Compound & Symmetry & System & Method & Remark & Result & experiment \\
\hline
RbSrCl3 & P4/mbm & - & vdW-DF-cx & - & electron effective mass 0.44 m_e & - \\
CuGaO2 & Pm & - & PBEsol & - & formation energy -1.16 eV/atom & - \\
TiHfN2 & R-3m & external pressure of 2 GPa & LAK & - & density of states within about 0.2 eV of the Fermi level 0.386 states/eV per atom; mean Fermi velocity 6.503 10⁵ m/s & - \\
Pt5NiPdSi2 & I-4m2 & - & PET-OMat-S (machine-learned potential) & - & shear modulus (Hill average) 48.95 GPa; Young's modulus (Hill average) 134.0 GPa; elastic constant C11 223.3 GPa; elastic constant C12 165.5 GPa; elastic constant C13 138.4 GPa; elastic constant C33 204.8 GPa & - \\
Ti2Sn & P6_3/mmc & +2.4% biaxial strain parallel to (10-10) & N12 & - & volume 18.3 Å³/atom & unstrained Ti2Sn (P63/mmc): volume = 17.81 Å³/atom (diffraction) \\
AgBi2S3F & P2_1/m & - & PET-MAD-S 1.6 (machine-learned potential) & - & volume 22.0 Å³/atom & - \\
NpCo2Si2 & I4/mmm & - & r²SCAN & not the ground state & formation energy -0.60 eV/atom & - \\
CsScS2 & P6_3/mmc & - & HSE06+BSE & - & binding energy of the lowest direct exciton 0.579 eV; energy of the lowest bright exciton 2.958 eV; refractive index at 589 nm with excitons 2.643 & - \\
hcp Cu & - & (0001) biaxial strain, ε_∥ = +4.5%, ε_⊥ = 0 & PBEsol & - & theoretical band gap 0.00 eV & unstrained Cu (Fm-3m): band gap = 0 eV (a metal, no gap) \\
beta-MoGe2 & - & - & GW (G0W0 from PBEsol) & - & theoretical band gap 0.00 eV & MoGe2 (phase not stated): band gap = 0 eV (metallic, no gap) \\
AlGaO3 & C2/c & - & r²SCAN & - & shortest distance from Ga to its first shell of neighbours 1.816 Å; longest distance from Ga to its first shell of neighbours 1.884 Å & - \\
Ca4Pd3Zn & Pmm2 & - & SevenNet-0 (machine-learned potential) & without LO-TO splitting & highest zone-center phonon 171 cm-1 & - \\
BaZrAs2 & P6_3/mmc & - & SevenNet-l3i5 (machine-learned potential) & - & elastic constant C44 37.64 GPa; Poisson's ratio (Hill average) 0.311; longitudinal speed of sound in a polycrystal 4.287 km/s; transverse speed of sound in a polycrystal 2.246 km/s; elastic Debye temperature 248.2 K & - \\
Ti5Ir6Al & Immm & - & PBEsol & without LO-TO splitting & highest zone-center phonon 353 cm-1 & - \\
Sr4TaNbN2O6 & Amm2 & - & PBEsol & - & theoretical smallest direct gap 0.850 eV & - \\
Rh3PtCu4 & P2/m & at 4 GPa & r²SCAN & - & volume 12.8 Å³/atom & - \\